B2 ScRu in Pm-3m
functional: WC
remark: without LO-TO splitting
highest-frequency Γ mode without LO–TO splitting: 217 cm-1

Cu<sub>2</sub>As<sub>2</sub>O<sub>7</sub> in C2
functional: SevenNet-l3i5 (machine-learned potential)
remark: not the ground state; without LO-TO splitting
highest-frequency Γ mode without LO–TO splitting: 817 cm-1

SnHfSi<sub>2</sub>O<sub>8</sub> in Immm
functional: MACE-MPA-0 (machine-learned potential)
remark: without LO-TO splitting
highest-frequency Γ mode without LO–TO splitting: 845 cm-1

GaAl2As3 in I-4m2, -1% uniaxial strain along [001]
functional: GGA-PBEsol
remark: without LO-TO splitting
highest-frequency Γ mode without LO–TO splitting: 382 cm-1

Cs<sub>2</sub>GeCl<sub>6</sub> in Fm-3m
functional: GGA-PBEsol
remark: without LO-TO splitting
highest-frequency Γ mode without LO–TO splitting: 295 cm-1

CaSc2TiO6 in Imm2
functional: rigid-ion Morse (force field)
remark: without LO-TO splitting
highest-frequency Γ mode without LO–TO splitting: 811 cm-1

RuIrGeSi in P4mm, +1% biaxial strain in the (001) plane, other dimensions held
functional: SevenNet-l3i5 (machine-learned potential)
remark: without LO-TO splitting
highest-frequency Γ mode without LO–TO splitting: 324 cm-1

ordered In<sub>0.5</sub>Ga<sub>0.5</sub>P in P3m1
functional: MACE-MPA-0 (machine-learned potential)
remark: without LO-TO splitting
highest-frequency Γ mode without LO–TO splitting: 338 cm-1
measured: In0.5Ga0.5P (alloy, F-43m): highest zone-centre phonon 372 cm⁻¹ (infrared transmission)

ordered Si<sub>0.25</sub>Ge<sub>0.75</sub>C in P-43m, biaxially strained by +3% in the (111) plane
functional: GGA-PBEsol
remark: without LO-TO splitting
highest-frequency Γ mode without LO–TO splitting: 745 cm-1

Pd<sub>2</sub>LaAs<sub>2</sub> in I4/mmm, biaxially strained by +2% in the (001) plane
functional: PET-OMAD-S (machine-learned potential)
remark: without LO-TO splitting
highest-frequency Γ mode without LO–TO splitting: 233 cm-1

CdMgSeTe in Pmm2
functional: r2SCAN meta-GGA
remark: without LO-TO splitting
highest-frequency Γ mode without LO–TO splitting: 265 cm-1

Al<sub>5</sub>RuW<sub>2</sub> in P4/mmm
functional: MACE-MPA-0 (machine-learned potential)
remark: without LO-TO splitting
highest-frequency Γ mode without LO–TO splitting: 329 cm-1